First-principles data

formula; space group; case; method; remark; result; expt.
Ga7As6Sb; I-4m2; -; DFT (PBEsol); -; formation enthalpy -0.27 eV per atom; -
ScTaO4; P-4m2; -; r2SCAN meta-GGA; -; orientationally averaged effective hole mass (harmonic average) 1.242 m_e; -
InAl3N4; Pm; -; rSCAN; -; theoretical Eg 2.48 eV; -
AgI; -; isolated sheet; r²SCAN+D3(BJ); -; ionization potential (IP) 5.84 eV; -
rock-salt NbC; Fm-3m; -; DFT (PBE); -; "stiffness matrix element C44 166.6 GPa; Poisson's ratio (Hill) 0.225; polycrystalline longitudinal elastic wave velocity vl 8.613 km/s; polycrystalline transverse sound velocity 5.130 km/s; ΘD (elastic) 755.1 K"; C44 = 150 GPa (rock salt, single crystal), Poisson's ratio = 0.22 (cubic, 293 K), Debye temperature = 790 K (calorimetric, T³ term of the low-temperature heat capacity)
ZrTi7N4; Cm; -; GFN1-xTB (tight binding); doubtful: it relaxed to a cell whose proportions differ from the given one's by over 8%; "Hill-averaged shear modulus GH 84.63 GPa; Hill-averaged Young's modulus 220.8 GPa"; -
MoSe2; -; sheet; RPBE; -; E_vac − E_CBM 4.00 eV; -
SnSi3O8; P2/m; -; rev-vdW-DF2; -; electron band mass 0.41 m_e; -